Computed values

GGA-PBEsol gives a sheet of TlGaS2 (on the lattice of TlGaSe2) a lowest ω_opt(Γ) (< 0 if imaginary) of 45.57 1/cm. GFN1-xTB (tight binding) gives spinel silicon nitride (at 1.5 GPa) a mean atomic volume of 9.0 Å^3/atom. Measurements on Si3N4 (P63/m) at ambient pressure find a volume of 10.39 Å³/atom (150 K, diffraction). PBE+U predicts that SrCrGe3O9 (Cc) has a mean atomic volume of 14.3 Å^3/atom. MACE-MPA-0 (machine-learned potential) gives ordered IrGe0.5Si0.5 (P21/m) a mean atomic volume of 15.1 Å^3/atom.